{"formula": "Sr2HfTiO6", "sg": "P4/mmm", "case": "-1% biaxial strain in the (100) plane", "xc": "PBEsol", "hole mass (harmonic mean over directions) [m_e]": 1.227, "energy relative to the unstrained cell [meV/atom]": 3.118, "mean in-plane stress, positive in tension [GPa]": -3.719}
{"formula": "ZrCuHg2", "sg": "No. 216", "case": "biaxial ε_∥ = +3%, (001) plane", "experiment": "unstrained ZrCuHg2 (F-43m): volume 21.07 Å³/atom (diffraction)", "xc": "PBEsol", "volume [Å³/atom]": 18.4}
{"formula": "Bi2TiAlO6", "sg": "No. 225", "case": "under an applied pressure of 6 GPa", "xc": "revTPSS", "remark": "doubtful", "density of states within about 0.2 eV of the Fermi level [states/eV per atom]": 0.323}
{"formula": "HfTiGe2", "sg": "R-3m", "xc": "PBE", "remark": "without LO-TO splitting", "highest zone-center phonon frequency [cm-1]": 275}
{"formula": "SrMnBi2", "sg": "No. 129", "experiment": "SrMnBi2 (I4/mmm): ordered moment 3.75 μB (single crystal, for Mn, 10 K, single-crystal neutron diffraction)", "xc": "HSE06", "largest spin moment on one atom [μB]": 4.299}
{"formula": "TaWMo2C4", "sg": "No. 187", "xc": "PBEsol", "density of states within about 0.2 eV of the Fermi level [states/eV per atom]": 0.303}
{"formula": "Zr4RuPt3Si4", "sg": "No. 6", "case": "uniaxial [010] strain of +1%", "xc": "revPBE", "density of states within about 0.4 eV of the Fermi level [states/eV per atom]": 0.521}
{"formula": "CaTiCd4Sb4", "sg": "No. 10", "xc": "PW91", "net magnetic moment [μB/atom]": 0.18}
{"formula": "NbO2", "sg": "No. 225", "xc": "PBE", "density of states within about 0.2 eV of the Fermi level [states/eV per atom]": 1.143, "mean Fermi velocity [10⁵ m/s]": 1.937}
{"formula": "NaZnSn", "sg": "No. 194", "xc": "PBE", "formation energy [eV/atom]": -0.10}
{"formula": "CaMgZn4As4", "sg": "P2/m", "xc": "mBJ", "mean electron effective mass [m_e]": 0.31}
{"formula": "WSe3", "sg": "No. 129", "xc": "revTPSS", "remark": "doubtful", "density of states within about 0.2 eV of the Fermi level [states/eV per atom]": 0.192}
{"formula": "Ag3Ni3Sn2", "sg": "Pm", "xc": "PBEsol", "volume [Å³/atom]": 15.3}
{"formula": "TiBiFe2O6", "sg": "No. 146", "case": "(11-20)-plane biaxial strain: -3%, cell clamped out of plane", "xc": "PBEsol", "net magnetic moment [μB/atom]": 0.00}
{"formula": "NbWSi4", "sg": "C2/m", "case": "-1% biaxial strain in the (001) plane", "xc": "PBEsol", "volume [Å³/atom]": 13.7}
{"formula": "GeSiC2", "sg": "P63mc", "xc": "r2SCAN", "remark": "doubtful: it includes the strain energy of another functional's geometry", "formation energy [eV/atom]": 0.01}
{"formula": "RbAgO", "sg": "No. 139", "xc": "vdW-DF-cx", "calculated smallest direct gap [eV]": 1.483}
{"formula": "SnGeSi2N4", "sg": "No. 82", "xc": "r2SCAN", "density of states within about 0.2 eV of the Fermi level [states/eV per atom]": 0.107}
{"formula": "RhCu2", "sg": "No. 139", "xc": "PBE", "calculated band gap [eV]": 0.00}
{"formula": "BaSrZrPbO6", "sg": "No. 216", "xc": "PBEsol", "remark": "without LO-TO splitting", "highest zone-center phonon frequency [cm-1]": 772}
{"formula": "In5Al2N7", "sg": "No. 5", "xc": "PBE0@PBE", "calculated band gap [eV]": 2.14}
{"formula": "NiPt", "sg": "No. 166", "case": "under an applied pressure of 1.5 GPa", "experiment": "Pt0.5Ni0.5 (alloy, disordered fcc, Fm-3m) at ambient pressure: band gap 0 eV (a metal, no gap)", "xc": "r2SCAN", "calculated band gap [eV]": 0.00}
{"formula": "GdAg3P3", "sg": "No. 63", "xc": "PBE+U", "net magnetic moment [μB/atom]": 0.00}
{"formula": "hcp Cd", "sg": "No. 194", "case": "under an applied pressure of 2 GPa", "experiment": "Cd (P63/mmc) at ambient pressure: volume 21.59 Å³/atom (diffraction)", "xc": "PET-MAD-S 1.6 (machine-learned potential)", "volume [Å³/atom]": 21.0}
{"formula": "HfTi3Si3Ge", "sg": "Pm", "case": "+3.6% biaxial strain in the (010) plane", "xc": "PET-OMAD-S (machine-learned potential)", "volume [Å³/atom]": 16.0}
{"formula": "ZnInGaTe4", "sg": "No. 5", "case": "biaxial ε_∥ = +3%, (001) plane", "xc": "PBEsol", "mean electron effective mass [m_e]": 0.09}
{"formula": "CoFe", "sg": "No. 65", "experiment": "CoFe (Pm-3m): saturation moment per atom 2.4 μB (nearly complete atomic order)", "xc": "PBE", "net magnetic moment [μB/atom]": 2.19}
{"formula": "K2NiF4-type Sr2MoO4", "case": "biaxial ε_∥ = -1.6%, (100) plane", "xc": "PBEsol", "volume [Å³/atom]": 13.4}
{"formula": "TiZrC2", "sg": "P4/mmm", "case": "on the lattice of HfZrC2", "xc": "PBEsol", "mean distance to the nearest neighbour [Å]": 2.320, "mean distance from the Ti site to its 6 nearest neighbours [Å]": 2.320}
{"formula": "ordered Ge0.75Si0.25", "sg": "No. 8", "xc": "PBE", "volume [Å³/atom]": 22.9}
{"formula": "MgBeSe2", "sg": "No. 186", "xc": "PBE", "hole mass (harmonic mean over directions) [m_e]": 0.544, "shear modulus (Hill average) [GPa]": 24.70, "Young's modulus (Hill average) [GPa]": 64.48, "elastic constant C11 [GPa]": 86.42, "elastic constant C12 [GPa]": 37.00}
{"formula": "RbLi2Sb", "sg": "Fm-3m", "xc": "PBEsol", "mean electron effective mass [m_e]": 0.42}